First-principles data

LDA run on SnGeO4 (P-421m), (100) surface, 4.6 Å film finished: electron affinity = 6.06 eV
HSE06@PBE run on greenockite (CdS), (10-10) facet, 14.6 Å film finished: electron affinity = 4.41 eV [lab value: CdS (P63mc): electron affinity = 4.8 eV (single crystal, photoemission)]
PBE run on orthorhombic NiPt3S4 (110) surface (Pmmm, No. 47), 12.0 Å film finished: electron affinity = 5.20 eV
r2SCAN+rVV10 run on orthorhombic BN (Fmm2, No. 42), free-standing 2D crystal, 1 layer finished: electron affinity = 0.87 eV [lab value: BN (cubic, F-43m): electron affinity = -0.3 eV]
PW91 run on ZnLiP, (110) surface slab, about 14 Å thick finished: electron affinity = 3.01 eV
PBE0@PBE run on 4H-SiC (10-10) surface, 5.3 Å film, hydrogen-capped finished: electron affinity = 1.22 eV
LDA run on corundum-type In2O3 (10-11) surface, 9.2 Å film finished: electron affinity = 6.15 eV [lab value: In2O3 (Ia-3): electron affinity = 4.5 eV]
PBE run on Zn2SSe (P3m1), (11-20) surface, 9.9 Å film finished: electron affinity = 3.77 eV